ZrPbO3 (Amm2, no. 38) (uniaxial strain ε = -2.4% along [100]) was studied in PET-OMAD-S+D3(BJ) (machine-learned potential), where its volume equals 14.0 Å³/atom. As measured, unstrained ZrPbO3 (Amm2) has a volume of 14.36 Å³/atom (diffraction).
Within PBE, Fe17Y2C (C2/m, no. 12) is found to have a volume of 13.0 Å³/atom.
Sn2Si5Ge7 (Imm2, no. 44) (ordering with Imm2 symmetry, 29% of pairs unlike) was studied in r2SCAN, where its volume equals 23.2 Å³/atom.
TiAlAs2 (P-4m2) was studied in SevenNet-l3i5 (machine-learned potential), where its volume equals 24.3 Å³/atom.
Within SevenNet-l3i5 (machine-learned potential), ordered Zr0.8Ti0.2N (R-3m, no. 166) is found to have a volume of 11.8 Å³/atom.
Within PET-OMAD-S (machine-learned potential), ordered In0.75Ga0.25P (P-43m, no. 215) is found to have a volume of 24.0 Å³/atom.
Within r2SCAN, ordered Ga0.25Al0.75N (P3m1, no. 156) (uniaxial strain ε = +0.8% along [0001]) is found to have a volume of 10.7 Å³/atom.
AlIn2AsSb2 (P3m1, no. 156) (pressure: 6 GPa) was studied in PBE, where its volume equals 29.0 Å³/atom.
Rb2P3 (Fmmm, no. 69) was studied in PBE, where its volume equals 33.1 Å³/atom. As measured, it has a volume of 31.77 Å³/atom (diffraction).
Within optB88-vdW, Nb2CN (Pmc21) (at 4.5 GPa) is found to have a volume of 13.6 Å³/atom.
CaAg (Cmcm) (+0.5% biaxial strain in the (001) plane) was studied in PBE, where its volume equals 27.5 Å³/atom. Measurements on unstrained CaAg (Cmcm) find a volume of 27.05 Å³/atom (diffraction).
Ca2LaGeP (P4mm) was studied in PBEsol, where its volume equals 31.6 Å³/atom.
Within PET-OMat-S (machine-learned potential), Os2GdSi2 (I4/mmm, no. 139) is found to have a volume of 17.1 Å³/atom.
Within PBE, LiZrPt2 (Fm-3m) (at 2 GPa) is found to have a volume of 16.4 Å³/atom.
ordered HfGe0.5Si0.5O4 (I-4, no. 82) was studied in PBE, where its volume equals 10.2 Å³/atom.
Ca5Si3 (I4/mcm) was studied in PET-OMat-S (machine-learned potential), where its volume equals 27.0 Å³/atom. As measured, it has a volume of 27.13 Å³/atom (diffraction).
Within PBE, Cs2FI (R-3m, no. 166) (pressure: 4.5 GPa) is found to have a volume of 33.8 Å³/atom.
WNbS3Se (P3m1, no. 156) (biaxially strained by -1.2% in the (0001) plane) was studied in PBE+D3(BJ), where its volume equals 18.2 Å³/atom.
Ge2Sc2S2Te3 (Cm, no. 8) was studied in r2SCAN, where its volume equals 26.3 Å³/atom.
Ga3AlAs2P2 (Cm) was studied in PBEsol, where its volume equals 21.4 Å³/atom.
ordered Sn0.75Si0.25C (Amm2, no. 38) (ordered, space group Ima2) was studied in MACE-MPA-0 (machine-learned potential), where its volume equals 14.8 Å³/atom.
Within PET-MAD-S 1.6 (machine-learned potential), GeTaCSn (P3m1, no. 156) (pressure: 12 GPa) is found to have a volume of 17.0 Å³/atom.
Within PET-OMAD-S (machine-learned potential), ordered Ge0.75Si0.25 (C2/m, no. 12) (biaxially strained by -0.8% in the (100) plane) is found to have a volume of 21.7 Å³/atom.
Within SevenNet-l3i5 (machine-learned potential), CSiO4 (I41md, no. 109) is found to have a volume of 9.8 Å³/atom.